Within GGA-PBEsol, NiPtAl$_4$ in No. 59 (SL with (m, n) = (2, 2)) is found to have a ΔH$_f$ of -0.65 eV/atom.

A sheet of SiP was studied in r²SCAN (remark: doubtful: it includes the strain energy of another functional's geometry), where its ΔH$_f$ equals -0.17 eV/atom.

Pd$_4$TeS in No. 164 (SL with (m, n) = (2, 2)) was studied in GGA-PBEsol, where its ΔH$_f$ equals -0.16 eV/atom.

Within vdW-DF-cx, LuScNAs in P2/m (1 + 1 superlattice) (remark: doubtful: it includes the strain energy of another functional's geometry) is found to have a ΔH$_f$ of -1.67 eV/atom.

Y$_2$CrFeIn in No. 51 (SL with (m, n) = (2, 2)) was studied in r²SCAN, where its ΔH$_f$ equals 0.09 eV/atom.

LiNbO3-type ZnSnO3 in R3c was studied in r²SCAN, where its ΔH$_f$ equals -1.77 eV/atom.

Within GGA-PBEsol, TaFe4Zn in F-43m is found to have a ΔH$_f$ of -0.15 eV/atom.

Within GGA-PBEsol, HfNbPt2Si2 in Pmn21 is found to have a ΔH$_f$ of -1.02 eV/atom.

Within WC, Pt$_2$Cu$_3$Au$_3$ in No. 13 (SL with (m, n) = (2, 2)) (remark: doubtful: it includes the strain energy of another functional's geometry) is found to have a ΔH$_f$ of -0.03 eV/atom.

Within PET-OMat-S (machine-learned potential), Sc4Hf2TlIn in P4/mmm (2 + 2 superlattice) is found to have a ΔH$_f$ of -0.19 eV/atom.

LiCoIrSi in No. 156 (SL with (m, n) = (3, 3)) was studied in r²SCAN, where its ΔH$_f$ equals -0.50 eV/atom.

CoNiAlSi$_2$ in No. 13 (SL with (m, n) = (2, 2)) was studied in r²SCAN, where its ΔH$_f$ equals -0.48 eV/atom.

Within r²SCAN+D3(BJ), NbSeSH in No. 160 (SL with (m, n) = (1, 1)) is found to have a ΔH$_f$ of -0.97 eV/atom.

VCoIrSi$_3$ in No. 160 (SL with (m, n) = (1, 1)) was studied in mBEEF (remark: doubtful: it includes the strain energy of another functional's geometry), where its ΔH$_f$ equals -0.43 eV/atom.

TaWRh$_4$Ni$_2$ in No. 38 (SL with (m, n) = (1, 1)) was studied in HSE, where its ΔH$_f$ equals -0.42 eV/atom.

WRh$_2$ in No. 63 was studied in MS-PBEl (remark: doubtful: it includes the strain energy of another functional's geometry), where its ΔH$_f$ equals -0.27 eV/atom.

CrP in P63/mmc was studied in DFT-LDA, where its ΔH$_f$ equals -0.63 eV/atom. Measurements on CrP (Pnma) find a formation enthalpy of -124 kJ/mol, or -0.643 eV per atom (give or take 0.044, at 298 K, by chemical transport).

Within MACE-MPA-0 (machine-learned potential), Sr$_6$SnSiO$_2$ in No. 123 (SL with (m, n) = (1, 1)) is found to have a ΔH$_f$ of -1.46 eV/atom.

Within PET-OMAD-S (machine-learned potential), YGaGe in P2/m (1 + 1 superlattice) is found to have a ΔH$_f$ of -0.65 eV/atom.

Within r²SCAN, CdTiO$_3$ in No. 161 is found to have a ΔH$_f$ of -2.55 eV/atom. When CdTiO3 (R-3) is measured, the formation enthalpy is -1231 kJ/mol (298 K, Barin's thermochemical tables).

RuBC in No. 11 (SL with (m, n) = (2, 2)) was studied in GGA-PBEsol, where its ΔH$_f$ equals 0.32 eV/atom.

Within GGA-PBEsol, AgCu$_2$I$_2$Br$_2$ in No. 111 (SL with (m, n) = (2, 2)) is found to have a ΔH$_f$ of -0.38 eV/atom.

AgNiIn$_2$ in No. 187 was studied in SOGGA, where its ΔH$_f$ equals 0.04 eV/atom.

MnVRh$_2$ in No. 123 (SL with (m, n) = (1, 1)) was studied in RPA@PBEsol (remark: not the ground state; doubtful: it includes the strain energy of another functional's geometry), where its ΔH$_f$ equals -0.28 eV/atom.